Computed values

At the WC level, argutite (germanium(IV) oxide) (ε_[100] = +0.8%, uniaxial) (remark: without LO-TO splitting) shows a highest optical phonon frequency at Γ of 807 cm⁻¹. Experiment gives unstrained GeO2 (rutile-type, P42/mnm) a highest zone-centre phonon of 873 cm⁻¹ (300 K, micro-Raman spectroscopy).
According to PET-MAD-S 1.6 (machine-learned potential), InAl3B2N6 (P3m1) (remark: without LO-TO splitting) has a highest optical phonon frequency at Γ of 1188 cm⁻¹.
At the GFN1-xTB (tight binding) level, ε-dititanium nitride (P42/mnm, No. 136) (ε_[100] = +3%, uniaxial) (remark: without LO-TO splitting) shows a highest optical phonon frequency at Γ of 344 cm⁻¹.
According to PBEsol, rhombohedral Ba2NI (R-3m, No. 166) (remark: without LO-TO splitting) has a highest optical phonon frequency at Γ of 332 cm⁻¹.